Simulation summary

According to SCAN, Ta4VN5 (space group P-6m2, No. 187) has a volume of 10.3 Å³ per atom.
According to MACE-MPA-0 (machine-learned potential), GaYBN3 (space group P3m1, No. 156) has a heat of formation of -0.38 eV atom⁻¹.
At the DFT-PBEsol level, TiNi (space group P-6m2, No. 187) shows a volume of 13.1 Å³ per atom. Experimentally, TiNi (P21/m) has a volume of 13.68 Å³/atom (diffraction).
At the GW (G0W0 from PBE) level, zinc-blende AlAs (+1.5% biaxial strain in the (001) plane) shows a calculated Eg^dir of 2.480 eV. Experiment gives unstrained AlAs (F-43m) a smallest direct gap of 3.02 eV (300 K).